When C2NS2Br3 in P-1 is calculated with r2SCAN+D4, the density is 3.01 g/cm³ and the energy relative to competing phases is 246 meV per atom.

We ran r2SCAN+U+rVV10 on VTcCl6 in P-1 and found that its mean atomic volume is 22.4 Å³ per atom.

When Al4Hf2C5 in #166 is calculated with DFT (r2SCAN), the density is 6.71 g/cm³, the energy relative to competing phases is 19 meV per atom, the E_coh is 6.45 eV/atom and the electronic DOS g(EF) is 0.158 per eV per atom.

When SnGaCsTe4 in #125 is calculated with r2SCAN+rVV10, the mean atomic volume is 42.1 Å³ per atom.

Experimentally, TiO2 (P42/mnm) has a volume of 10.41 Å³/atom (diffraction). When TiO2 in P-3m1 is calculated with r2SCAN+rVV10, the mean atomic volume is 11.5 Å³ per atom.

When Li2Sb2O5 in #5 is calculated with the learned potential PET-MAD, at its own relaxed structure and not DFT's, the volume of the structure optimised with an ML potential alone is 12.77 Å³ per atom, the formation energy ΔEf predicted by a machine-learned interatomic potential (MLIP) for its own relaxed structure is -1.696 eV/atom and the E_hull (ML potential only, no DFT relaxation) is 103 meV per atom.

In the lab, Na2Te (Fm-3m) shows a density of 2.9 g/cm³ and a cohesive energy of 2.52 eV per atom (heats of formation). We ran r2SCAN+rVV10 on Na2Te in Fm-3m and found that its density is 3.04 g/cm³, its energy relative to competing phases is -202 meV per atom and its E_coh is 2.69 eV/atom.

We ran r2SCAN+U fit to orders, mean field on FeHgRbF6 in #216 (transition: Néel) and found that its molecular-field Néel point (fit to ordered spin states) is 43 K.

We ran G0W0 with the Bethe-Salpeter equation (from r2SCAN) on vlasovite (ZrNa2Si4O11) in #15 and found that its calculated optical gap E_opt from G_0W_0 plus the Bethe-Salpeter equation is 6.45 eV, its energy of the lowest-lying direct excitonic state at the G₀W₀+BSE level is 6.52 eV and its calculated Eb of the optical-gap exciton is 1.37 eV.

We ran hybrid DFT (HSE06) on KNaO in P-43m and found that its calculated lowest direct bandgap is 3.35 eV.

We ran DFT (r2SCAN) on MoV2Si in #131 and found that its mean atomic volume is 13.4 Å³ per atom.

When K2ReBr6 (Fm-3m) is measured, the density is 4.4 g/cm³ (J1_1 type, X-ray density). When antifluorite K2ReBr6 in Fm-3m is calculated with DFT (r2SCAN), the density is 4.33 g/cm³, the energy relative to competing phases is -75 meV per atom and the E_coh is 3.11 eV/atom.

We ran the Hubbard-I limit (on PBEsol, with multiplets scaled to measurement) on TiYEuO5 in #11 and found that its ECT (VB → 4f) is 3.41 eV and its lanthanide valence in the Hubbard-I approximation is 3.

In experiments on WB (β, orthorhombic Bf CrB-type, Cmcm), the Young's modulus is 608 GPa. When alpha-tungsten monoboride in #141 is calculated with DFT-PBE, the shear elastic modulus is 202 GPa and the Young modulus is 507 GPa.

When Bi2Cd2Ba in #139 is calculated with DFT (r2SCAN), the mean atomic volume is 32.8 Å³ per atom.

We ran r2SCAN+U on MnHPO4 in #8 and found that its calculated lowest direct bandgap is 4.79 eV.